First-principles data

Q: What does PET-OMAD-S (machine-learned potential) give for monoclinic As2 W1 [C2/m, #12]?
A: The B0 is 149 GPa.

Task: estimate the SevenNet-l3i5 (machine-learned potential) result for tetragonal Al3 Co1 Ni1 Pt1 [P4mm, #99].
Answer: B0 181 GPa

Task: estimate the rigid-ion Morse (force field) result for tetragonal O4 Si1 Ti1 [I-4m2, #119].
Answer: B0 108 GPa

Task: estimate the DFT (PBEsol) result for tetragonal Al1 Ta2 Ti1 [P4/mmm, #123].
Answer: B0 163 GPa

Q: What does DFT (PBEsol) give for O3-NaRhO2 [R-3m]?
A: The B0 is 130 GPa.

Q: What does DFT (PBEsol) give for tetragonal As1 B3 N2 [I-4m2, #119]?
A: The B0 is 256 GPa.

Task: estimate the DFT (PBE) result for trigonal ordered Zn₀.₅Hg₀.₅Se [P3m1, #156].
Answer: B0 48 GPa

Task: estimate the DFT (PBEsol) result for tetragonal Al1 Ga2 In1 P4 [I-42m, #121].
Answer: B0 80 GPa

As measured, GaSb (zincblende, F-43m) at ambient pressure has a bulk modulus of 56.3 GPa.
Task: estimate the DFT (PBEsol) result for zinc-blende GaSb [F-43m] (at 4 GPa).
Answer: B0 71 GPa

Q: What does DFT (PBEsol) give for tetragonal Al1 Nb1 Rh1 Ru1 [P4mm, #99]?
A: The B0 is 228 GPa.

Q: What does MACE-MPA-0 (machine-learned potential) give for NiAs-type LaI?
A: The B0 is 49 GPa.

Experimentally, Re (P63/mmc) has a bulk modulus of 360 GPa (hexagonal close-packed, ultrasonic).
Q: What does PET-OMAD-S (machine-learned potential) give for hcp Re [P63/mmc]?
A: The B0 is 331 GPa.

Q: What does MACE-MPA-0 (machine-learned potential) give for hexagonal I1 In1 [P6₃/mmc, #194] (remark: doubtful: it relaxed to a cell whose proportions differ from the given one's by over 8%)?
A: The B0 is 15 GPa.

Q: What does DFT (PBEsol) give for cubic Al1 Mo1 Ti1 W1 [F-43m, #216]?
A: The B0 is 205 GPa.

Task: estimate the PET-OMat-S (machine-learned potential) result for trigonal C1 Hf2 N2 Ti1 [P-3m1, #164].
Answer: B0 246 GPa

Q: What does PET-OMAD-S (machine-learned potential) give for C15 Au₂Bi (at 6 GPa)?
A: The B0 is 154 GPa.

Task: estimate the PET-OMAD-S (machine-learned potential) result for SrWS4 [I41/a].
Answer: B0 37 GPa

Q: What does DFT (r2SCAN) give for PtAlCu2 [I-4m2]?
A: The B0 is 183 GPa.

Q: What does DFT (PBEsol) give for SiGe [P-6m2] (+1.2% biaxial strain in the (0001) plane)?
A: The B0 is 74 GPa.

Task: estimate the PET-MAD-S 1.6 (machine-learned potential) result for hexagonal N3 Ta1 W2 [P-6m2, #187].
Answer: B0 305 GPa

Q: What does EAM (force field) give for tetragonal Al6 Ti1 W1 [P4/mmm, #123] (remark: doubtful: it relaxed to a cell whose proportions differ from the given one's by over 8%)?
A: The B0 is 83 GPa.

Task: estimate the PET-OMAD-S (machine-learned potential) result for BeCu [R-3m].
Answer: B0 137 GPa

In the lab, Li2 O1 (Fm-3m) shows a bulk modulus of 90 GPa (anti-fluorite).
Q: What does DFT (PBE) give for cubic Li2 O1 [Fm-3m, #225]?
A: The B0 is 80 GPa.

Task: estimate the DFT (PBEsol) result for cubic Ga2 Hg1 [Fm-3m, #225].
Answer: B0 52 GPa